Computed values

Within HISS, tetragonal magnesium indium selenide (No. 121) (+0.8% biaxial strain in the (110) plane) is found to have a theoretical energy band gap of 2.39 eV. Within PET-OMat-S (machine-learned potential), L12 NbRh3 (+3% biaxial strain in the (110) plane, other dimensions held) (remark: without LO-TO splitting) is found to have an ω_max(Γ) of 195 cm-1. Within r²SCAN, monoclinic Zn2HgAsI3 (No. 6) (+0.8% biaxial strain in the (010) plane) (remark: without LO-TO splitting) is found to have an ω_max(Γ) of 253 cm-1. Within PBEsol, orthorhombic RbLi2H3 (No. 71) (remark: doubtful) is found to have a conduction-band effective mass of 0.48 mₑ. hexagonal FePd5 (No. 189) was studied in EAM (force field), where its frequency of the lowest Γ-point optical mode (negative values denote imaginary frequencies) equals 90.22 cm-1. Within PET-MAD-S 1.6 (machine-learned potential), ZrV3N4 (I4/mmm) is found to have a frequency of the lowest Γ-point optical mode (negative values denote imaginary frequencies) of -195.3 cm-1. Within PBEsol, W4C2SiGe (P-6m2) is found to have a formation energy from the elements of 0.04 eV per atom. Within HISS, monoclinic ZrSn2S2Se4 (No. 12) (at 1 GPa) is found to have a theoretical smallest direct gap of 1.604 eV. Within HISS, fcc iridium (No. 225) (-0.8% uniaxial strain along [110]) is found to have a N(E) within ~0.2 eV of EF of 0.640 states/eV per atom and an average Fermi velocity of 10.24 10⁵ m/s. orthorhombic Ca2Pd2Mg (No. 71) was studied in r²SCAN+D3(BJ)-ATM, where its N(E) within ~0.2 eV of EF equals 0.398 states/eV per atom. Within PBEsol, orthorhombic Ca4ZnCd3Si4 (No. 44) (remark: doubtful: the cell and its end members may not have kept one structure) is found to have an energy of mixing ΔE_mix (reference states: CaZnSi and CaCdSi, both in space group P63/mmc) of 8.583 meV atom⁻¹. Within HSEsol, BaAu3 (R-3m) is found to have a V/N of 25.7 Å3/atom. Within PBEsol, tetragonal Cs2KMoBrF5 (No. 107) (+3% biaxial strain in the (001) plane) (remark: without LO-TO splitting) is found to have an ω_max(Γ) of 471 cm-1. Within PBEsol, Cu2Ga2Se3S (C2) (at 3 GPa) is found to have a V/N of 19.9 Å3/atom. Sn2PtS6 (P-31m) was studied in r²SCAN+rVV10 (remark: doubtful), where its hole effective mass mh* harmonically averaged over directions equals 1.348 mₑ. Within HSE06, tetragonal Ga4GeAs2Se (No. 121) (on the lattice of Ga4GeSb2Se) is found to have a theoretical energy band gap of 0.27 eV. Sr2Cd4AlInSi2 (C2) (on the lattice of Sr2Zn4AlInSi2) was studied in PBEsol (remark: without LO-TO splitting), where its ω_max(Γ) equals 419 cm-1. cubic magnesium silicide (No. 225) (-1.2% uniaxial strain along [001]) was studied in PBEsol, where its V/N equals 20.9 Å3/atom. When unstrained Mg2Si (Fm-3m) is measured, the volume is 21.34 Å³/atom (diffraction). Ca2BiSb2 (Immm) was studied in HSE06, where its V/N equals 30.4 Å3/atom. Within LDA, tetragonal ScPt2Ga (No. 123) is found to have a N(E) within ~0.2 eV of EF of 0.374 states/eV per atom and an average Fermi velocity of 6.395 10⁵ m/s. Within MACE-MPA-0 (machine-learned potential), rhombohedral Sr2CoCu (No. 160) is found to have a Hill-averaged shear modulus GH of 12.24 GPa, a modulus of elasticity (Hill average) of 31.22 GPa, an elastic stiffness constant C11 of 59.51 GPa, an elastic stiffness constant C12 of 18.61 GPa, an elastic stiffness constant C13 of 10.47 GPa and an elastic stiffness constant C33 of 27.75 GPa. Within WC, hexagonal La2PtPdP2 (No. 187) is found to have a N(E) within ~0.2 eV of EF of 0.352 states/eV per atom. BAl4Sb5 (I-4) was studied in r²SCAN, where its static εr equals 12.2. Within PET-OMat-S+D3(BJ) (machine-learned potential), β-beryllium oxide (-1.2% biaxial strain in the (100) plane) is found to have a κl,avg (300 K) of 237.1 W/(m K), a κph(300 K) perpendicular to the c axis of 187.9 W/(m K), a c-axis lattice thermal conductivity at 300 K of 335.4 W/(m K) and an orientation-averaged phonon thermal conductivity at 300 K for isotopically pure material of 239.4 W/(m K). In experiments on unstrained BeO (beryllia, P63mc), the thermal conductivity is 260 W/(m K) (298 K). In experiments on unstrained BeO (bromellite, P63mc), the thermal conductivity is 370 W/(m K) (in the basal plane). In experiments on unstrained BeO (wurtzite, P63mc), the thermal conductivity is 250 W/(m K) (ceramic).